When Ba2LaNbO6 (space group #12) ([100] axis strained uniaxially by -1%) is calculated with PBEsol, the cell volume per atom is 15.8 A^3/atom. In experiments on unstrained Ba2LaNbO6 (C2/m), the volume is 16.10 Å³/atom (diffraction).